formula & symmetry & system & method & remark & result \\
\hline
YInSe3 (yttrium indium selenide) & Cmc2_1, orthorhombic & - & r2SCAN+rVV10 & - & ΔE_f -1.41 eV/atom \\
Zr8C3N2 & C2/m & pH: 7 & a Pourbaix diagram (r2SCAN, with tabulated energies of ions and oxides) & - & thermodynamic driving force for aqueous decomposition at pH 7 and a potential of 1.23 V 6.72 eV/atom; fraction of atoms, not counting oxygen and hydrogen, that pass into solution or the gas phase at pH 7 and a potential of 1.23 V 38 %; V(O-containing solid products)/V(parent) at pH 7, E = 1.23 V 1.4 \\
ordered Mg0.0625Hg0.9375BeTe2 & I-4, tetragonal & - & HSEsol & - & mean atomic volume 27.1 Å³/atom \\
Sn3GeO5 & P2_1, monoclinic & interstitial H atom (H_i) & the study of a defect (r2SCAN, against HSE06's band edges) & - & formation energy of the defect with the Fermi level at mid-gap, under growth conditions that favour it 1.34 eV \\
Sr7Cu16NbO24 (strontium copper niobium oxide) & P1, triclinic & - & r2SCAN+U & - & compression modulus 85 GPa \\
TaWB2 (tantalum tungsten boride) & Amm2, orthorhombic & - & r²SCAN & - & mass density 14.91 g/cm^3; energy relative to competing phases -7 meV atom⁻¹; cohesive energy E_c 7.72 eV/atom; electronic density of states at the Fermi level N(E_F) 0.33 per eV per atom \\
Nd3GeTe2 & Fddd, orthorhombic & - & r2SCAN+rVV10 & 4f moments left out & net magnetic moment μ 0.00 μ_B/atom \\
Nd2Ru3Pd & R-3m & - & r²SCAN & - & shear modulus μ 43 GPa; Young's modulus of elasticity 119 GPa \\